Calculated properties

Within GGA-PBE, CaFe<sub>2</sub>P<sub>2</sub> in I4/mmm, No. 139 is found to have a cell volume per atom of 14.6 Å³/atom. In experiments on CaFe2P2 (I4/mmm), the volume is 14.84 Å³/atom (diffraction).

lithium fluoroborate in I4<sub>1</sub>/amd, No. 141 was studied in HSE, where its computed band gap E<sub>g</sub> equals 11.58 eV.

hafnium(IV) nitride in P6<sub>3</sub>/m, No. 176 was studied in GGA-PBE, where its computed band gap E<sub>g</sub> equals 2.41 eV. As measured, Hf3N4 (cubic (c-Hf3N4), I-43d) has a band gap of 1.8 eV.

Within r2SCAN+rVV10, TaNSe in Pmmn is found to have a cell volume per atom of 18.6 Å³/atom.

ZrFeSiH in P4/mmm was studied in r²SCAN, where its ΔH<sub>f</sub> equals -0.58 eV atom⁻¹.

Within r2SCAN+rVV10, BiO<sub>2</sub>Tl in Pmma, No. 51 is found to have a net magnetic moment μ of 0.00 μ_B/atom.

Pd<sub>3</sub>Zn<sub>4</sub> in C2/m, No. 12 was studied in r²SCAN, where its ΔH<sub>f</sub> equals -0.49 eV atom⁻¹.

copper iron sulfide in I-42d, No. 122 was studied in GGA-PBE, where its largest site-resolved magnetic moment equals 2.94 Bohr magnetons, its magnetization equals 0.00 T, its magnitude of the spin polarisation of the Fermi-level density of states equals 0.0 % and its E(lowest non-FM order) − E(FM) equals -400 meV per magnetic atom. When CuFeS2 (I-42d) is measured, the ordered moment is 3.85 μB (chalcopyrite, tetragonal, for Fe, powder neutron diffraction).